Calculated properties

With HISS, we obtain for Au$_{2}$La$_{3}$ in I4/mmm, tetragonal a volume of 30 Å³ per atom. Calculations on Sr3RuO6 in R-3 with DFT (PBEsol) (remark: doubtful: the average over energy may be far from the value at the Fermi level itself, and can even change the other way) yield a density of states within about 0.4 eV of the Fermi level of 0.402 states/eV per atom. Calculations on La2Hf2O5Se2 in I4/mmm (-0.75% biaxial strain in the (001) plane) with DFT (PBEsol) yield a volume of 18 Å³ per atom. Calculations on Al$_{8}$NiCoRh$_{6}$ in I4/mmm, tetragonal ((001)-plane biaxial strain: +3%) with r2SCAN meta-GGA yield a volume of 13 Å³ per atom. Calculations on TaMo$_{2}$TiTe$_{8}$ in P$\bar{6}$m2, hexagonal with DFT-LDA yield a density of states within about 0.4 eV of the Fermi level of 0.442 states/eV per atom. With r2SCAN meta-GGA, we obtain for Co$_{5}$Rh in C2/m, monoclinic a magnetic moment of 1.7 μB per atom. Calculations on MnTi3O8 in R-3m with rev-vdW-DF2 yield a density of 3.991 g/cm³, a mean distance to the nearest neighbour of 1.938 Å, a lattice constant a of 5.916 Å, a lattice constant c of 13.45 Å and a mean distance from the Ti site to its 6 nearest neighbours of 1.970 Å. Calculations on SnSc$_{4}$AsTe$_{2}$ in P2/m, monoclinic with HSE06 hybrid DFT (remark: without LO-TO splitting) yield a highest zone-center phonon of 248 cm⁻¹. Calculations on PuSi (plutonium monosilicide) in Pnma, orthorhombic with DFT (PBEsol) yield a lattice constant a of 7.812 Å, a lattice constant b of 3.810 Å, a lattice constant c of 5.622 Å, a density of 10.80 g/cm³ and a mean distance to the nearest neighbour of 2.673 Å. As measured, it has a = 7.933, b = 3.847, c = 5.727 Å (diffraction, on the paper's own axes) and a density of 10.15 g/cm³ (FeB type, from X-ray cell). Calculations on ordered Ba$_{1.5}$Sr$_{0.5}$ZrS$_{2}$Te$_{2}$ in Amm2, orthorhombic with r2SCAN meta-GGA (remark: doubtful: the gap is so narrow that the bands may be crossed or inverted) yield a theoretical band gap of 0.1 eV. With r2SCAN meta-GGA, we obtain for AlScMg$_{2}$ in I4/mmm, tetragonal a density of 2.410 g/cm³, a mean distance to the nearest neighbour of 2.981 Å, a lattice constant a of 4.477 Å, a lattice constant c of 16.57 Å and a mean distance from the Al site to its 8 nearest neighbours of 2.922 Å. With PET-OMat-S (machine-learned potential), we obtain for ordered Zr$_{0.5}$Ti$_{0.5}$FeIrGa in P$\bar{4}$m2, tetragonal (P$\bar{4}$m2 configuration, 100% heteroatomic pairs) a volume of 14 Å³ per atom. With WC, we obtain for Cu$_{2}$Nb in Immm, orthorhombic a formation energy of 0.1 eV per atom. With r2SCAN+D3(BJ), we obtain for NO$_{2}$ (nitrogen dioxide) in P$\bar{1}$, triclinic (at 4.5 gigapascals) a volume of 11 Å³ per atom. In experiments on NO2 (P21/c) at ambient pressure, the volume is 13.54 Å³/atom (228 K, diffraction). With mBJ, we obtain for AlCr$_{4}$CuSe$_{8}$ in F$\bar{4}$3m, cubic (uniaxially strained by +2% along [110]) a largest spin moment on one atom of 2.856 μB. With r2SCAN meta-GGA, we obtain for Ag$_{6}$SrAs$_{2}$ in P4/mmm, tetragonal a formation energy of -0.3 eV per atom. Calculations on ordered Ta$_{0.25}$Nb$_{0.75}$Fe$_{2}$ in R3m, rhombohedral (FM spin arrangement) with rVV10 yield a magnetic moment of 0.8 μB per atom. Calculations on GeBiSbSe$_{4}$ in Cm, monoclinic with DFT-LDA (remark: doubtful: it includes the strain energy of another functional's geometry) yield an energy relative to the Pm order with 67% unlike pairs of 1.642 meV/atom. Calculations on Y3MnAl3Pb2 in P-62m with DFT (PBEsol) yield a magnetic moment of 0.2 μB per atom. With DFT (PBEsol), we obtain for RhZrAs in P4/nmm, tetragonal a formation energy of -0.5 eV per atom. With PBEsol+D3(BJ), we obtain for C$_{2}$H$_{6}$Hg in P2$_{1}$/c, monoclinic a volume of 10 Å³ per atom. With DFT-LDA, we obtain for CdIn$_{2}$Te$_{2}$ in P2$_{1}$/m, monoclinic a theoretical band gap of 0.0 eV. Calculations on MnRuSr$_{2}$O$_{6}$ in I4/m, tetragonal with DFT (PBEsol) (remark: not the ground state) yield a magnetic moment of 0.4 μB per atom. With AM05, we obtain for Au$_{2}$PbBaAs$_{2}$ in P$\bar{3}$m1, trigonal (fixed BaCaAu$_{2}$As$_{2}$ cell) a density of states within about 0.2 eV of the Fermi level of 0.106 states/eV per atom.